crystal  space group  case  method  remark  result  experiment
GaAl6NP6  Cm  Mg substituting for Al (site 2 of 6), 1 in 18  LDA  doubtful: it includes the strain energy of another functional's geometry  substitution energy 1.29 eV  -
VCoGe  Pnma  -  r2SCAN+rVV10  -  formation energy -0.27 eV per atom  -
Sr2ZnGa4Al3  P-4m2  neutral Ga vacancy (site 1 of 3), 30-atom cell  r2SCAN  -  density of states within about 0.4 eV of the Fermi level 0.273 states/eV per atom  -
Co2Pt2NiAl  C2/m  -  MACE-MPA-0 (machine-learned potential)  -  shear modulus (Hill average) 79.49 GPa; Young's modulus (Hill average) 211.6 GPa; Poisson's ratio (Hill average) 0.331; longitudinal speed of sound in a polycrystal 5.011 km/s; transverse speed of sound in a polycrystal 2.519 km/s; elastic Debye temperature 356.6 K  -
La12PdAuIn4  P-62m  -  PBEsol  -  density of states within about 0.4 eV of the Fermi level 1.197 states/eV per atom; shear modulus (Hill average) 17.56 GPa; Young's modulus (Hill average) 46.41 GPa; elastic constant C11 69.41 GPa; elastic constant C12 34.96 GPa; elastic constant C13 34.61 GPa  -
Mg2SeTe  P4/mmm  As substituting for Te, 1 in 8  r2SCAN  -  lattice constant a 4.035 Å; lattice constant c 5.685 Å; mean distance from the doped site to its 6 nearest neighbours 2.680 Å; change in volume per atom -1.648 %  -
Ge9C  Imm2  -  r2SCAN  -  formation energy 0.21 eV per atom  -
TiPd  -  (100) film, about 11 Å thick, with Au for the outermost Pd  PBEsol  -  mean distance to the nearest neighbour 2.712 Å; height between the outermost atoms 9.226 Å; distance from a replaced site to the nearest atom of the rest of the film 2.769 Å  -
Pt2Ni2GeTi  P4mm  -  MACE-MPA-0 (machine-learned potential)  -  volume 14.3 Å³ per atom  -
HfCu2Si2  I4/mmm  (100)-oriented surface, 7.4 Å slab  rev-vdW-DF2  -  density of states within about 0.2 eV of the Fermi level 0.532 states/eV per atom  -
Ba2P7I  P2_1/m  S atom occupying a P lattice site (S_P) (site 5 of 5), on 1 of 28 sublattice sites  PBEsol  -  net spin moment of the cell 1 μB; largest spin moment on one atom 0.149 μB  -
Zr3NbGa2C2  P3m1  (11-20)-oriented surface, 4.9 Å slab  r2SCAN+D3(BJ)+SOC  -  density of states within about 0.2 eV of the Fermi level 0.628 states/eV per atom  -
VFeGa  I4mm  -  PBEsol  -  calculated band gap 0.00 eV  -
zinc-blende GaN  -  -  vdW-DF3-opt2  -  volume 11.6 Å³ per atom  GaN (P63mc): volume = 11.52 Å³/atom (diffraction)
CaNb2Ir2  I4/mmm  neutral Ca on the Ir site (Ca_Ir), 25-atom cell, μi = μi(pure element)  HSE06  doubtful: it includes the strain energy of another functional's geometry  formation energy 6.23 eV  -
Pd2AuIn  P4/mmm  neutral interstitial C atom (C_i), 32-atom cell, μi = μi(pure element)  PBEsol  -  formation energy 3.24 eV  -